Computed values

trigonal Cd<sub>2</sub>HgS<sub>2</sub>Se in P3m1, #156, -0.8% biaxial strain in the (0001) plane / HSE06 / computed E<sub>g</sub>^dir 0.853 eV
rock salt LiCl / r2SCAN+rVV10 / computed E<sub>g</sub>^dir 7.355 eV; vs lab value: band gap = 9.4 eV
monoclinic SnSSe in Cc, #9, -0.8% uniaxial strain along [010] / PBE / computed E<sub>g</sub>^dir 1.617 eV
GaAlO3 in Cm, +3% uniaxial strain along [001], other dimensions held / HSE06@PBE / computed E<sub>g</sub>^dir 4.906 eV; vs lab value: GaAlO3 (alloy, R-3c): band gap = 6.45 eV (film, XPS energy-loss onset)
WMoSe2Te2 in P-6m2, +0.5% biaxial strain in the (0001) plane / LDA / computed E<sub>g</sub>^dir 0.626 eV
Ge4SSe2Te in Pm, +3% uniaxial strain along [001] / HSE06 / computed E<sub>g</sub>^dir 1.063 eV
monoclinic YInGa<sub>2</sub>Al<sub>2</sub>Sb<sub>6</sub> in Cm, #8 / HSE06@PBE / computed E<sub>g</sub>^dir 0.859 eV
tetragonal BaPt<sub>2</sub>Se<sub>3</sub> in P4<sub>1</sub>2<sub>1</sub>2, #92, on the lattice of BaPt2S3 / HSE06@PBE / computed E<sub>g</sub>^dir 2.081 eV